Computed values

A 2D sheet of Ga$_2$TeSe (+2% in-plane uniaxial strain perpendicular to the shortest lattice vector) was studied in r2SCAN meta-GGA, where its E$_{strain}$ equals 2.640 meV/atom and its uniaxial membrane stress (negative in compression) equals 1.331 N/m.
Within PW91, Ni2GeSi [Pmn21] (-1% uniaxial strain along [010]) is found to have an electronic DOS in a window of about ±0.2 eV centered on the Fermi energy of 0.282 states/eV per atom.
In the lab, unstrained Ti3C2Si (P63/mmc) shows a = 3.066 Å (powder, X-ray diffraction). In the lab, unstrained Ti3C2Si (hexagonal MAX phase, P63/mmc) shows a density of 4.48 g/cm³ (theoretical density). Ti3C2Si [P63/mmc] (+0.8% biaxial strain in the (0001) plane) was studied in GGA-PBE, where its cell parameter a equals 3.099 Å, its c equals 17.66 Å, its D$_{calc}$ equals 4.427 g/cc, its nearest-neighbor distance averaged over all atoms equals 2.218 Å, its shortest center-to-vertex distance in the Si coordination polyhedron equals 2.709 Å and its longest Si bond length in the first coordination shell equals 2.709 Å.
Within GGA-PBEsol, hexagonal HfCd$_2$ [P6$_3$/mmc] (+2% biaxial strain parallel to (0001)) is found to have an electronic DOS in a window of about ±0.4 eV centered on the Fermi energy of 0.959 states/eV per atom, an E$_{strain}$ of 8.889 meV/atom and an average in-plane stress (tensile positive) of 3.394 GPa.
AuCuAl4 [I422] (+1% uniaxial strain along [001]) was studied in PW91, where its electronic DOS in a window of about ±0.2 eV centered on the Fermi energy equals 0.342 states/eV per atom.
hexagonal In$_2$SeS [P$\bar{6}$m2] (0% unlike-species pairs, P$\bar{6}$m2 ordering) was studied in PBE+D3(BJ), where its volume per atom equals 28 Å³/atom.
Within PET-MAD-S 1.6 (machine-learned potential), trigonal HfZrVN$_3$ [P$\bar{3}$m1] (0% unlike-species pairs, P$\bar{3}$m1 ordering) is found to have a formation energy per atom of -1.7 eV/atom.
Within DFT-LDA, monoclinic ZrSSe [C2/m] (using the SnSSe cell parameters) is found to have a harmonic mean of the directional hole effective masses of 0.314 m₀.
Within DFT-LDA, W2Si3C5 [I-4m2] (remark: doubtful: the average over energy may be far from the value at the Fermi level itself, and can even change the other way) is found to have an electronic DOS in a window of about ±0.2 eV centered on the Fermi energy of 0.331 states/eV per atom.
Within HSE06@PBE, rhombohedral Na$_3$AsS$_3$ [R3c] is found to have a theoretical energy band gap of 3.0 eV.
NaLiNb2O6 [R3] was studied in GGA-PBEsol, where its electron band mass equals 1.53 m₀.
HfCr2N3 [I4/mmm] was studied in MACE-MPA-0 (machine-learned potential), where its elastic tensor component C$_{44}$ equals 43.83 GPa, its Poisson's ratio (Voigt–Reuss–Hill average) equals 0.343, its longitudinal wave velocity of the polycrystalline aggregate equals 5.423 km/s, its speed of sound (shear waves, polycrystal) equals 2.651 km/s and its Debye temperature from elastic wave velocities equals 409.5 K.
Within SevenNet-l3i5 (machine-learned potential), cubic TiMoCo$_4$ [F$\bar{4}$3m] is found to have a volume per atom of 12 Å³/atom.
α-ZrNI [Pmmn] was studied in HSE06@PBE, where its theoretical smallest valence-to-conduction band gap at the same k-point equals 2.423 eV.
NbIrCo2 [P4/mmm] was studied in MACE-MPA-0 (machine-learned potential), where its Hill shear modulus equals 125.6 GPa, its Young's modulus (Voigt–Reuss–Hill average) equals 327.8 GPa, its elastic tensor component C$_{11}$ equals 434.7 GPa, its elastic tensor component C$_{12}$ equals 225.8 GPa, its elastic tensor component C$_{13}$ equals 217.0 GPa and its elastic tensor component C$_{33}$ equals 347.9 GPa.
Within DFT-LDA, orthorhombic CdZnSSe [Pmm2] is found to have a volume per atom of 23 Å³/atom.
A sheet of BP was studied in PET-OMAD-S+D3(BJ) (machine-learned potential), where its lowest zone-centre optic mode frequency (negative when imaginary) equals 323.2 cm⁻¹.
monoclinic IrCo$_2$RuSi$_4$ [Pm] was studied in MACE-MPA-0 (machine-learned potential), where its Hill shear modulus equals 94.77 GPa and its Young's modulus (Voigt–Reuss–Hill average) equals 243.1 GPa.
trigonal Sn$_3$C$_2$Ge [P3m1] was studied in GGA-PBE, where its electronic DOS in a window of about ±0.2 eV centered on the Fermi energy equals 0.258 states/eV per atom.
CsPbCl3 [R3m] (+0.5% biaxial strain in the (0001) plane) was studied in GGA-PBEsol, where its E$_{strain}$ equals 0.083 meV/atom and its average in-plane stress (tensile positive) equals 0.108 GPa.
Within r2SCAN meta-GGA, rhombohedral GeSiCSn [R3m] is found to have an electronic DOS in a window of about ±0.2 eV centered on the Fermi energy of 0.318 states/eV per atom and a ⟨v$_F$⟩ of 8.879 10⁵ m/s.
Mg2Cd3Zn3O8 [P3m1] (+1.2% uniaxial strain along [0001]) was studied in PBE0@PBE, where its theoretical energy band gap equals 2.4 eV.
α-PbSnF$_4$ [P4/nmm] was studied in DFT-LDA, where its volume per atom equals 15 Å³/atom.
Experimentally, BAs (F-43m) has a highest zone-centre phonon of 698 cm⁻¹ (zinc blende, single crystal, 294 K, Raman spectroscopy). cubic BAs was studied in PET-OMat-S (machine-learned potential) (remark: without LO-TO splitting), where its ω$_{max}$(Γ) equals 686 cm⁻¹.
Within MACE-MPA-0 (machine-learned potential), NbVCSi [P4/mmm] is found to have a lowest zone-centre optic mode frequency (negative when imaginary) of -78.60 cm⁻¹.
Within GGA-PBE, orthorhombic Fe$_3$CoNi$_2$ [Pmmm] (P = 2.5 GPa) is found to have a volume per atom of 11 Å³/atom.
In experiments on InSbSe3 (Pnma), the band gap is 0.92 eV (optical measurement). Within r2SCAN meta-GGA, rhombohedral InSbSe$_3$ [R3m] is found to have a theoretical energy band gap of 0.0 eV.
C15 HfZn$_2$ [Fd$\bar{3}$m] was studied in GGA-PBEsol, where its B$_0$ equals 126 GPa.
1T-HfSe2 [P-3m1] was studied in PBE+D3(BJ), where its lowest zone-centre optic mode frequency (negative when imaginary) equals 100.1 cm⁻¹.
Within r2SCAN meta-GGA, orthorhombic K$_3$TaNb$_2$O$_9$ [Amm2] is found to have a formation energy per atom of -2.9 eV/atom.
A sheet of BiSbSeTe2 was studied in HSE06@PBE, where its theoretical smallest valence-to-conduction band gap at the same k-point equals 1.425 eV.
trigonal In$_2$PSb [P3m1] (-0.5% biaxial strain parallel to (0001)) was studied in MACE-MPA-0 (machine-learned potential), where its volume per atom equals 31 Å³/atom.